Simulation summary

With r²SCAN, we obtain for Mo3ZnN6 (R3m, no. 160) a bulk modulus B of 310 GPa.
With r2SCAN+rVV10, we obtain for Ni(SCN)2 (C2/m) a calculated VBM–CBM gap of 1.5 eV. As measured, Ni(SCN)2 (C2/m) has a band gap of 2.5 eV (powder, diffuse reflectance).
With HSE, we obtain for Na2TeI6 (P-31c, no. 163) a calculated E_g^dir of 2.69 eV and a calculated fundamental gap including spin–orbit effects of 2.15 eV.
With r²SCAN, we obtain for TaTi2N2 (Cmc21, no. 36) a magnetic moment of 0.0 Bohr magnetons per atom.
Calculations on Sc3FeO6 (Pna21, no. 33) with r2SCAN+U yield a calculated density of 3.98 g/cm^3 and an E_compound − E_competing phases of 47 meV per atom.
With r²SCAN, we obtain for OsFe2YB2 (R-3m, no. 166) a shear modulus G of 107 GPa and a modulus of elasticity of 271 GPa.
Calculations on Fe9(OH)27·5H2O (P1, no. 1) with r2SCAN+U+rVV10 yield a volume per atom of 8 Å3/atom.
Calculations on VBi2Te5 (P-1, no. 2) with r2SCAN+rVV10 yield an E_compound − E_competing phases of 56 meV per atom.
With r2SCAN+rVV10, we obtain for zinc-blende SrO (F-43m) a volume per atom of 22 Å3/atom. In the lab, SrO (Fm-3m) shows a volume of 17.01 Å³/atom (diffraction).
With r²SCAN, we obtain for ordered Sn0.5Ge0.5O2 (I41/a, no. 88) a magnetic moment of 0.0 Bohr magnetons per atom.
Calculations on the (101) surface of W2Cr2NaOF11 (C2, no. 5) with r2SCAN+U yield a specific surface energy of 0.9 J m-2.
With r²SCAN, we obtain for Mg5SrGe3 (Pnma, no. 62) a formation enthalpy of -0.4 eV/atom.
With r²SCAN, we obtain for GaSi2 (C2/c, no. 15) a magnetic moment of 0.0 Bohr magnetons per atom.
With r2SCAN+U+rVV10, we obtain for TiNb2O6 (P42/mnm) a volume per atom of 11 Å3/atom.
Calculations on FeGa2Al (Pmn21) with r²SCAN yield a formation enthalpy of -0.1 eV/atom.
With r²SCAN, we obtain for Ni2AlO4 (P4332) a volume per atom of 9 Å3/atom.